{"formula": "B2 PdCu", "sg": "Pm-3m", "xc": "r2SCAN meta-GGA", "remark": "doubtful", "density of states within about 0.2 eV of the Fermi energy [states/eV per atom]": 0.587}
{"formula": "AlAs", "xc": "DFT (PBEsol)", "maximum phonon frequency at Γ (simulation cell) [1/cm]": 382.8}
{"formula": "ordered Sc0.5Ga0.5N", "sg": "#115", "xc": "DFT (PBE)", "atomic volume [Å³/atom]": 13}
{"formula": "B2 AlCo", "sg": "#221", "xc": "DFT (PBEsol)", "maximum phonon frequency at Γ (simulation cell) [1/cm]": 399.9, "isotropic Poisson ratio (VRH)": 0.237, "longitudinal acoustic velocity (polycrystalline average) [km/s]": 7.526, "transverse sound velocity vt of the polycrystalline aggregate [km/s]": 4.418, "Debye temperature (elastic) [K]": 650.9, "observed": "Debye temperature 630 K (calorimetric, adiabatic low-temperature calorimetry)"}
{"formula": "RuNbN2", "sg": "P-3m1", "xc": "r2SCAN meta-GGA", "minimum optical phonon frequency ω_min at the Γ point (imaginary modes negative) [1/cm]": -207.9}
{"formula": "AlSc2N3", "sg": "#71", "xc": "PET-MAD-S 1.6 (machine-learned potential)", "atomic volume [Å³/atom]": 10}
{"formula": "β-Sn", "case": "biaxially strained by +1% in the (001) plane", "xc": "DFT (PBEsol)", "density of states within about 0.2 eV of the Fermi energy [states/eV per atom]": 0.476, "Fermi-surface average of vF [10⁵ m/s]": 12.80, "directionally averaged bare plasma frequency [eV]": 9.172, "Drude plasma frequency for light polarized in the basal plane [eV]": 9.489, "Drude ħω_p (c-axis component) [eV]": 8.502, "ρ0λ averaged over transport directions [10⁻¹⁶ Ω m²]": 8.165}
{"formula": "NaNO2", "sg": "Imm2", "case": "+1.5% shear strain between [010] and [100]", "xc": "DFT (PBE)", "calculated minimum vertical band gap [eV]": 2.626, "observed": "unstrained NaNO2 (Imm2): optical gap 3.22 eV (77 K, optical absorption onset)"}
{"formula": "wurtzite CdS", "sg": "#186", "case": "at a pressure of 1 GPa", "xc": "DFT (PBEsol)", "remark": "without LO-TO splitting", "highest Γ-point phonon frequency [1/cm]": 302, "observed": "CdS (F-43m): highest zone-centre phonon 246 cm⁻¹ (film, 4.1 nm, 100 K, in situ resonant Raman)"}
{"formula": "NaRb2", "sg": "#164", "xc": "TPSS", "density of states within about 0.4 eV of the Fermi energy [states/eV per atom]": 0.709}
{"formula": "omega-phase Ti", "case": "uniaxial [1-100] strain of -1%", "xc": "r2SCAN meta-GGA", "atomic volume [Å³/atom]": 17, "observed": "unstrained Ti (P63/mmc): volume 17.66 Å³/atom (diffraction)"}
{"formula": "ZrLi2N2", "sg": "#164", "case": "biaxially strained by +0.8% in the (0001) plane", "xc": "GW (G₀W₀@PBEsol)", "calculated E_gap [eV]": 2.7}
{"formula": "MgZn2Se3", "sg": "I-4m2", "xc": "DFT (PBEsol)", "static dielectric constant ε0": 9}
{"formula": "AlIn2P3", "sg": "#44", "xc": "HSE06@PBE", "calculated minimum vertical band gap [eV]": 2.116}
{"formula": "MoNbN2", "sg": "#44", "xc": "PET-MAD-S 1.6 (machine-learned potential)", "remark": "without LO-TO splitting", "highest Γ-point phonon frequency [1/cm]": 503}
{"formula": "NiAs-type CuSn", "case": "uniaxial [0001] strain of -1%", "xc": "SevenNet-0 (machine-learned potential)", "E(ε) − E(0) [meV per atom]": 0.484, "uniaxial stress (+ tensile, − compressive) [GPa]": -0.814}